Computed values

rigid-ion Morse (force field) gives SiO2 (silicon dioxide) [P3121, no. 152] a volume of 12.7 Å³/atom. Experiment gives it a volume of 12.58 Å³/atom (diffraction).

DFT-PBEsol predicts that cubic perovskite strontium titanium oxide has a formation energy of -3.28 eV/atom. Measurements on it find a formation enthalpy of -1684 kJ/mol (cubic).

DFT-PBE gives LaBiAl2O6 [R32] (+1.12% shear strain between [1-100] and [0001]) (remark: doubtful: the cells may differ in a second way, such as a distortion that only some of them made, so their differences needn't come from the stated change) a hole mass (harmonic mean over directions) of 1.522 m_e.

mBJ predicts that InGaO3 [C2/m] (at 4 GPa) has a mean electron effective mass of 0.31 m_e.

DFT-PBEsol gives KIrMnAs2 (potassium iridium manganese arsenide) [I-4m2, no. 119] a formation energy of -0.37 eV/atom.

EAM (force field) predicts that Co2Cu2Al intermetallic [Imm2, no. 44] (uniaxial [100] strain of -1.5%, laterally clamped) (remark: doubtful: it relaxed to a cell whose proportions differ from the given one's by over 8%) has an energy relative to the unstrained cell of 1.497 meV/atom and a uniaxial stress, positive in tension of -2.654 GPa.

PBE+D4 predicts that ordered K2LiAs0.5P0.5 [Amm2, no. 38] has a computed band gap of 0.79 eV.

DFT-r2SCAN gives wurtzite magnesium telluride [P63mc, no. 186] ((10-10) biaxial strain, ε = +1.5%) a computed band gap of 3.06 eV. When unstrained MgTe (β, wurtzite, P63mc) is measured, the band gap is 3.49 eV (direct).

DFT (LDA) predicts that CuSbF2Br2 [Pmn21, no. 31] has a computed band gap of 0.86 eV.

DFT-PBEsol gives an ultrathin sheet of BePO3 a mean distance to the nearest neighbour of 1.636 Å, a height between the outermost atoms of 2.381 Å, a lattice constant a of 4.586 Å and a mean distance from the O site to its first shell of neighbours of 1.563 Å.

DFT (LDA) gives ZnPbPAs [P3m1] a volume of 23.7 Å³/atom.

DFT-PBE predicts that Sr2CaMoO6 [Fm-3m] (at 3 GPa) has a computed smallest direct gap of 2.152 eV. When Sr2CaMoO6 (P21/c) at ambient pressure is measured, the band gap is 2.7 eV (powder, diffuse reflectance).

DFT-PBE predicts that ZnSiN2 (zinc silicon nitride) [R-3m, no. 166] ((0001) biaxial strain, ε = -3%) has a lattice constant a of 2.758 Å, a lattice constant c of 15.26 Å, a density of 6.018 g/cm³, a mean distance to the nearest neighbour of 1.969 Å, a shortest distance from Si to its first shell of neighbours of 1.891 Å and a longest distance from Si to its first shell of neighbours of 1.891 Å.

DFT-PBEsol predicts that ordered Zr0.25Hf0.75Si2 [Cm, no. 8] has a density of 7.373 g/cm³, a mean distance to the nearest neighbour of 2.554 Å, a lattice constant a of 7.312 Å, a lattice constant b of 7.284 Å, a lattice constant c of 7.429 Å and a β of the conventional cell of 104.3 °.

DFT (LDA) gives SnSi5 (tin silicide) [P3m1, no. 156] a lowest optical phonon at the zone centre (negative if imaginary) of 70.01 cm⁻¹.

BLYP gives WTa intermetallic [P21/m, no. 11] a density of states within about 0.2 eV of the Fermi level of 0.776 states/eV per atom and a mean Fermi velocity of 5.433 10⁵ m/s.

DFT-PBE gives Cs2Pb2F3I3 [Pmm2, no. 25] (remark: doubtful) a hole mass (harmonic mean over directions) of 1.072 m_e.

DFT (LDA) gives an ultrathin sheet of Sb2Se2Te (remark: without LO-TO splitting) a highest zone-center phonon frequency of 201 cm-1.

PET-OMat-S (machine-learned potential) predicts that CoPt3GeSi3 [Pm, no. 6] has a formation energy of -0.57 eV/atom.

MACE-MPA-0 (machine-learned potential) gives MnMgSe2 [R3m] (remark: not the ground state) a lowest optical phonon at the zone centre (negative if imaginary) of 46.92 cm⁻¹.

DFT-PBEsol gives LiIrAl2 intermetallic [Fm-3m, no. 225] a bulk modulus of 145 GPa.

rev-vdW-DF2 gives HfVS4 (hafnium vanadium sulfide) [P-3m1, no. 164] (remark: doubtful) a density of states within about 0.2 eV of the Fermi level of 0.278 states/eV per atom and a spin polarisation near the Fermi level of 85.98 %.

PET-MAD-S 1.6 (machine-learned potential) predicts that WO3 (tungstic oxide) [Pbca, no. 61] has a volume of 13.7 Å³/atom. Experiment gives WO3 (P21/c) a volume of 13.22 Å³/atom (diffraction).

SCAN gives h-boron nitride ((0001) biaxial strain, ε = +3%) (remark: doubtful) a hole mass (harmonic mean over directions) of 1.014 m_e.